## Ga3AlN3P (space group Cm, no. 8)
r²SCAN+D3(BJ)-ATM results
ΔE_f: -0.60 eV atom⁻¹

## AlCuZr2 (space group I4/mmm, no. 139)
r²SCAN results
ΔE_f: -0.28 eV atom⁻¹

## W (space group Pm-3n), -1.5% biaxial strain in the (001) plane
GGA-PBEsol results
density of states within about 0.2 eV of the Fermi energy: 0.316 states/eV per atom
strain energy per atom: 16.78 meV per atom
mean in-plane stress (negative in compression): -11.54 GPa

## Ru2SrGe2 (space group I4/mmm, no. 139)
HSE results
volume per atom: 19.2 Å^3/atom

## AuCuLaMg (space group R3m, no. 160), cell parameters taken from MgLaPtAu
N12 results
density of states within about 0.2 eV of the Fermi energy: 0.712 states/eV per atom
avg. Fermi velocity v_F: 4.580 10⁵ m/s

## ScRbS2 (space group P6_3/mmc, no. 194)
GGA-PBEsol results
ΔE_f: -1.79 eV atom⁻¹

## SnCo (space group Cmcm, no. 63)
r²SCAN results
calculated band gap E_g: 0.00 eV
experiment: SnCo (P6/mmm): band gap 0 eV (metallic, no gap)

## In4Al3P6Bi (space group Cm)
PET-MAD-S 1.6 (machine-learned potential) results
compression modulus: 65 GPa

## ScGeIO6 (space group P312, no. 149)
HSE results
calculated band gap E_g: 2.75 eV

## NiCu3La6 (space group Amm2, no. 38), +1% strain along [010], no Poisson relaxation
HSE results
calculated band gap E_g: 0.00 eV

## Au2ScSb (space group I4/mmm, no. 139)
r²SCAN results
ρ_ab (phonon-limited, 300 K): 36.53 μΩ-cm
phonon-induced electrical resistivity in the c direction at 300 K: 20.77 μΩ-cm
electron-phonon coupling constant λ: 0.803
electron mean free path at 300 K: 4.681 nm

## ZnRu2Nb (space group Fm-3m, no. 225), under 10 GPa
HISS results
calculated band gap E_g: 0.00 eV

## Mo3Nb2Ta (space group Cmmm, no. 65)
mBEEF results
volume per atom: 16.3 Å^3/atom

## BiLaLi2Te4 (space group P2/m, no. 10)
HSE results
electron effective mass: 0.25 m_e

## Li2KCsTe2 (space group P4mm, no. 99)
r²SCAN results
calculated density: 3.628 g/cm³
mean nearest-neighbour distance: 3.131 angstrom
lattice parameter a: 4.938 angstrom
lattice parameter c: 8.280 angstrom
mean Te-site bond distance (CN = 4): 2.884 angstrom

## CuCrO2 (space group Cmcm)
vdW-DF-cx+U results
maximum local spin moment: 2.957 μ_B
experiment: CuCrO2 (R-3m): ordered moment 2.8 μB (single crystal, for Cr, 5 K, neutron diffraction)

## Pb2Sn2HgSe5 (space group Cm), on the lattice of Pb2Sn2HgS5
r²SCANh results
calculated min. direct gap: 0.732 eV

## PdCs2H2 (space group I4/mmm, no. 139)
HSE results
ΔE_f: -0.32 eV atom⁻¹

## Al2CuNi (space group P3m1, no. 156)
rSCAN results
ΔE_f: -0.10 eV atom⁻¹

## delafossite PdCoO2 (space group R-3m), +0.8% biaxial strain in the (10-10) plane
GGA-PBEsol results
remark: without LO-TO splitting
highest optical phonon frequency at Γ: 669 cm⁻¹
experiment: unstrained PdCoO2 (delafossite, R-3m): highest zone-centre phonon 730 cm⁻¹ (single crystal)

## Nb2HfSe6 (space group P-31m, no. 162)
HSE06+D3(BJ) results
ΔE_f: -1.08 eV atom⁻¹

## Al6N3PAs2 (space group P31m, no. 157)
r²SCAN results
volume per atom: 15.6 Å^3/atom

## Zn3MgS2Se2 (space group R3m, no. 160), uniaxially strained by +0.5% along [0001]
GGA-PBEsol results
static relative permittivity: 9.1

## BaPO3 (space group R3m, no. 160)
r²SCAN+D4 results
electron effective mass: 1.43 m_e